W2V2CN3 (Cmmm) was studied in r2SCAN meta-GGA, where its ΔEf equals -0.41 eV per atom.
Within HSE06 hybrid DFT, Gd3C (No. 71) is found to have a ΔEf of -0.16 eV per atom.
Within r2SCAN meta-GGA, Ba4As2BrI (No. 166) is found to have a ΔEf of -1.88 eV per atom.
Within DFT-LDA, distrontium cuprate (No. 71) (remark: doubtful: it includes the strain energy of another functional's geometry) is found to have a ΔEf of -2.45 eV per atom.
LiAg2Cu2 (No. 63) was studied in DFT (PBEsol), where its ΔEf equals -0.04 eV per atom.
Within TM, TiFeO3 (No. 38) is found to have a ΔEf of -2.21 eV per atom. Experiment gives TiFeO3 (R-3) a formation enthalpy of -1237 kJ/mol (298 K, Kubaschewski's thermochemical tables).
Within DFT-LDA, InPS2Se2 (No. 1) is found to have a ΔEf of -0.33 eV per atom.
Sc2MgSe4 (R3m) was studied in r2SCAN+D3(BJ)-ATM, where its ΔEf equals -1.68 eV per atom.